| crystal | space group | system | theory | remark | result | lab value |
|---|---|---|---|---|---|---|
| CsAuHgTe2 | #67 | - | WC | doubtful: it relaxed to a cell whose proportions differ from the given one's by over 8% | electron band mass 0.33 m_e | - |
| Nb4Pd3 | P6/mmm | - | r²SCAN+D3(BJ)-ATM | - | V/N 17 Å³ per atom | - |
| Ti5Se6 | #166 | - | vdW-DF2 | - | DOS near E_F (about ±0.4 eV) 1.084 states/eV per atom | - |
| YPd5Al4 | #123 | uniaxial ε_[100] = +1.5%, ε_⊥ = 0 | r2SCAN | doubtful | DOS near E_F (about ±0.2 eV) 0.373 states/eV per atom | - |
| Hg3Zn2STe4 | R3m | - | r²SCAN+rVV10 | - | formation energy per atom -0.3 eV/atom | - |
| TiPtNiHg | #119 | - | LAK | doubtful: it includes the strain energy of another functional's geometry | formation energy per atom -0.1 eV/atom | - |
| HgMg2ZnTe4 | #25 | - | PBEsol | - | formation energy per atom -0.5 eV/atom | - |
| InRhF6 | R-3 | - | HSE06 | - | formation energy per atom -2.2 eV/atom | - |
| NbMoInC | #164 | - | RPA@r²SCAN | - | formation energy per atom -0.3 eV/atom | - |
| Pd2Ni2Al | #139 | - | SCAN | - | DOS near E_F (about ±0.2 eV) 0.620 states/eV per atom; spin polarization near the Fermi level -50.83 %; largest single-site spin moment (m_max) 0.725 μB | - |
| BiGa2AlN4 | #40 | - | PBEsol | doubtful: it relaxed to a cell whose proportions differ from the given one's by over 8% | electron band mass 0.49 m_e | - |
| VPtSe3Te | #12 | - | LDA | - | net spin moment 0.2 μB/atom | - |
| ordered Hf0.25Zr0.75Se3 | #8 | - | HSE06+D3 | - | lattice parameter a 10.79 Å; lattice constant b 7.474 Å; lattice parameter c 10.44 Å; mass density 6.030 g/cc; mean NN distance 2.523 Å; interaxial angle β in the conventional cell 113.7 deg | - |
| InPbSb | P63mc | -1.5% biaxial strain in the (0001) plane | r²SCAN+rVV10 | - | DOS near E_F (about ±0.2 eV) 0.356 states/eV per atom | - |
| C2H4O2SSe | #7 | under 4.5 GPa pressure | rVV10 | - | electron band mass 0.81 m_e | - |
| PbTe | #139 | - | r²SCAN+rVV10 | - | lattice parameter a 4.616 Å; lattice parameter c 13.64 Å; mass density 7.649 g/cc; mean NN distance 2.981 Å | PbTe (Fm-3m): density = 8.16 g/cm³ (given as specific gravity) |
| Ag8Sn2Sb | #12 | - | vdW-DF-C09 | - | DOS near E_F (about ±0.4 eV) 0.291 states/eV per atom | - |
| SnCdSeTe | P63mc | on the lattice of SnZnSeTe | rev-vdW-DF2 | doubtful: the gap is so narrow that the bands may be inverted | electron band mass 0.27 m_e | - |
| ZrCrSi4C6 | #25 | - | MACE-MPA-0 (machine-learned potential) | - | frequency of the lowest Γ-point optical mode (negative values denote imaginary frequencies) 63.56 cm⁻¹ | - |
| Li2MgCdAs2 | P-4m2 | - | HSE06 | - | theoretical direct band gap 1.575 eV; hole eff. mass (directional harmonic avg.) 0.229 m_e | - |
| GaAl4Sb2As3 | #119 | - | HSE06 | - | theoretical direct band gap 1.408 eV; Voigt–Reuss–Hill shear modulus 39.67 GPa; Hill-averaged Young's modulus 99.12 GPa; C11 126.4 GPa; C12 24.41 GPa; C13 47.66 GPa | - |
| Mn13Fe3 | #38 | -1.2% (100) biaxial strain | r2SCAN | doubtful: it relaxed to a cell whose proportions differ from the given one's by over 8% | DOS near E_F (about ±0.4 eV) 0.735 states/eV per atom; spin polarization near the Fermi level -52.44 %; largest single-site spin moment (m_max) 3.764 μB; elastic strain energy 23.11 meV/atom; average in-plane stress (tensile positive) -6.061 GPa | - |
| IrGe | #12 | - | HSE06 | - | V/N 16 Å³ per atom | IrGe (Pnma): volume = 15.37 Å³/atom (diffraction) |
| Ac2SeTeH2 | #164 | - | r2SCAN | doubtful | hole eff. mass (directional harmonic avg.) 1.065 m_e | - |
| C4H20B4Cl2N2O6 | #2 | under 0.5 GPa pressure | MACE-MPA-0+D3(BJ) (machine-learned potential) | - | V/N 10 Å³ per atom | - |
| V2MoGe6 | #21 | - | WC | doubtful: it includes the strain energy of another functional's geometry | formation energy per atom -0.2 eV/atom | - |
| Hf4Pd2AgAu5 | #107 | ordering with I4mm symmetry, 10% of pairs unlike | MGGAC | - | DOS near E_F (about ±0.4 eV) 0.346 states/eV per atom | - |
| C11H15AuCl2N2O2 | #1 | - | PBEsol | - | theoretical direct band gap 1.589 eV | - |
| Li2AgAsSeS3 | #8 | -2.4% (100) biaxial strain | HSE06 | - | distance from silver to the furthest atom in its first coordination sphere 2.695 Å; ε_⊥ (normal to the (100) plane) 1.883 % | - |
| TiRu2Si | Fm-3m | +0.5% uniaxial strain along [110] | LAK | - | theoretical energy band gap 0.2 eV | unstrained TiRu2Si (Fm-3m): band gap = 0.24 eV (polycrystal) |
| beta-SnSe | - | under 0.5 GPa pressure | r²SCAN+rVV10 | - | V/N 26 Å³ per atom | SnSe (Fm-3m) at ambient pressure: volume = 27.27 Å³/atom (diffraction) |
| CaLaIn4 | #216 | - | MACE-MPA-0 (machine-learned potential) | - | formation energy per atom -0.4 eV/atom | - |